crystal & symmetry & case & method & remark & mean atomic volume [Å3/atom] & lab value \\
\hline
L12 CuNi$_{3}$ & - & pressurized to 2 GPa & PBEsol & - & 10.5 & - \\
rhombohedral Al$_{4}$Hf$_{3}$C$_{6}$ & R$\bar{3}$m & ε$_{biax}$ = +1.5% in the (0001) plane & PBEsol & - & 12.1 & - \\
trigonal HfWSSe$_{3}$ & P3m1 & - & rev-vdW-DF2 & - & 21.8 & - \\
O3-NaCrO$_{2}$ & R$\bar{3}$m & - & PBEsol & not the ground state & 10.2 & - \\
monoclinic SnCO$_{4}$ & Cc & - & SevenNet-l3i5 (machine-learned potential) & - & 12.8 & - \\
cubic NbAu$_{7}$ & Im$\bar{3}$m & - & revPBE & - & 18.4 & - \\
monoclinic BeCu$_{3}$O$_{4}$ & Cm & - & LDA & doubtful & 9.4 & - \\
tetragonal In$_{2}$SbAs & P$\bar{4}$m2 & - & r²SCAN & - & 31.8 & - \\
perovskite NaMgF$_{3}$ & Pnma & uniaxial strain ∥ [100]: +4.5% & SevenNet-l3i5 (machine-learned potential) & - & 12.0 & unstrained NaMgF3 (Pnma): volume 11.28 Å³/atom (diffraction) \\
cubic ScSn$_{3}$Si$_{4}$ & Pm$\bar{3}$m & - & PET-OMat-S (machine-learned potential) & - & 22.1 & - \\
cubic perovskite SrTiO$_{3}$ & - & ε$_{biax}$ = +0.8% in the (001) plane & PET-OMAD-S (machine-learned potential) & - & 11.9 & unstrained SrTiO3 (Pm-3m): volume 11.91 Å³/atom (diffraction) \\
TaNbP2 & Cm & +1.6% biaxial strain in the (010) plane & PET-OMat-S (machine-learned potential) & - & 16.3 & - \\
hexagonal SrHfO$_{3}$ & P6$_{3}$/mmc & - & PBEsol & - & 14.4 & - \\
Na4FeO3 & Cc & +2% uniaxial strain along [001] & r²SCAN & - & 14.8 & unstrained Na4FeO3 (Cc): volume 14.99 Å³/atom (diffraction) \\
tetragonal Pb$_{4}$C$_{3}$Ge & P$\bar{4}$m2 & - & SevenNet-0 (machine-learned potential) & doubtful: it relaxed to a cell whose proportions differ from the given one's by over 8% & 22.4 & - \\
cubic NiSi$_{2}$ & Fm$\bar{3}$m & pressurized to 4 GPa & PBEsol & - & 12.8 & NiSi2 (Fm-3m) at ambient pressure: volume 13.17 Å³/atom (diffraction) \\
monoclinic MgZn$_{3}$Sn$_{2}$Si$_{2}$N$_{8}$ & C2 & uniaxial strain ∥ [100]: +1.2% & PBE & - & 12.3 & - \\
tetragonal SrAl$_{2}$HfO$_{6}$ & P4/mmm & - & r²SCAN & - & 9.9 & - \\
tetradymite-type Sb2SeTe2 & R-3m & - & PET-OMat-S+D3(BJ) (machine-learned potential) & - & 30.0 & volume 30.32 Å³/atom (302 K, diffraction) \\
hexagonal MoN & P6$_{3}$/mmc & ε$_{biax}$ = +1% in the (0001) plane & revPBE & - & 10.4 & unstrained MoN (P63mc): volume 10.01 Å³/atom (diffraction) \\
Ba2NbSnO6 & P4/mmm & - & PET-MAD-S 1.6 (machine-learned potential) & - & 14.0 & - \\
trigonal BaAlSiH & P3m1 & ε$_{biax}$ = -0.8% in the (0001) plane & PBE & - & 21.1 & - \\
monoclinic YSc$_{2}$In$_{2}$N$_{5}$ & Cm & ε$_{biax}$ = +2% in the (001) plane & PBEsol & - & 12.7 & - \\
tetragonal NiO & P4$_{2}$/mmc & uniaxial strain ∥ [100]: +1% & rigid-ion Morse (force field) & - & 11.9 & unstrained NiO (Fm-3m): volume 9.11 Å³/atom (diffraction) \\